First-principles data

Within r2SCAN-L, Pt$_5$Ni$_3$ (I$\bar{4}$m2) is found to have a density of states within about 0.2 eV of the Fermi level of 1.475 states/eV per atom, a spin polarisation near the Fermi level of -42.30 % and a largest spin moment on one atom of 0.808 μB.
Within SG4, SrCa$_3$Ru$_2$Ga$_2$ (Cm) (shear strain of +3.38% between the [010] and [100] directions) is found to have a density of states within about 0.4 eV of the Fermi level of 0.684 states/eV per atom.
Within PBEsol+DMFT, ScNb$_4$Fe$_5$ (P4/mmm) is found to have a largest lasting moment of a d shell in the paramagnet of 0.969 μB, a largest instantaneous moment of a d shell of 1.910 μB and a mass enhancement of the quasiparticles of 2.081.
Within PBEsol, Fe$_3$Pt (P4/mmm) is found to have a density of 12.03 g/cm³, a mean distance to the nearest neighbour of 2.494 Å, a lattice constant a of 2.878 Å, a lattice constant c of 6.042 Å and a shortest distance from Pt to another atom of 2.625 Å.
Na$_2$PuCl$_6$ (C2/m) was studied in PET-OMat-S (machine-learned potential), where its volume equals 32.1 Å³/atom.
Within r2SCAN+rVV10, 4Hb-TaS2 (P63/mmc) is found to have a density of states within about 0.4 eV of the Fermi level of 0.503 states/eV per atom.
MnHg$_3$Se$_4$ (P$\bar{4}$3m) (under biaxial strain of +1% in the (111) plane) was studied in LDA, where its computed band gap equals 0.00 eV.
Within LDA, L12 TiCo$_3$ (under biaxial strain of +1.5% in the (110) plane) is found to have a density of states within about 0.2 eV of the Fermi level of 1.414 states/eV per atom, a mean Fermi velocity of 2.354 10⁵ m/s and a largest spin moment on one atom of 0.004 μB.
Within LDA, Rn (Fm-3m) is found to have a hole mass (harmonic mean over directions) of 1.473 m_e.
As measured, GeTe (Fm-3m) at ambient pressure has a volume of 27.27 Å³/atom (diffraction). Within r2SCAN+rVV10, rocksalt germanium telluride (pressure: 2 GPa) is found to have a volume of 25.3 Å³/atom.
MnPt$_4$Cu$_3$ (Pmmm) was studied in PBEsol, where its longitudinal speed of sound in a polycrystal equals 4.537 km/s, its transverse speed of sound in a polycrystal equals 2.242 km/s and its elastic Debye temperature equals 315.2 K.
Within PET-MAD-S 1.6 (machine-learned potential), MgZnLa$_2$Al$_2$ (Immm) is found to have a lowest optical phonon at the zone centre (negative if imaginary) of 72.70 cm⁻¹.
Cu$_3$Ag$_3$In$_2$ (R$\bar{3}$m) was studied in r2SCAN, where its lattice constant a equals 5.729 Å, its lattice constant c equals 13.72 Å, its density equals 9.503 g/cm³, its mean distance to the nearest neighbour equals 2.822 Å, its shortest distance from Cu to its first shell of neighbours equals 2.822 Å and its longest distance from Cu to its first shell of neighbours equals 2.864 Å.
TaRh$_2$Al (P4/mmm) was studied in BEEF-vdW, where its elastic Debye temperature equals 408.6 K.
Y$_3$Pt$_2$AuIn$_3$ (P$\bar{6}$2m) was studied in r2SCAN, where its volume equals 22.0 Å³/atom.
MnCr$_2$SnO$_6$ (R3) was studied in HSE06, where its magnetic moment equals 0.10 μB/atom.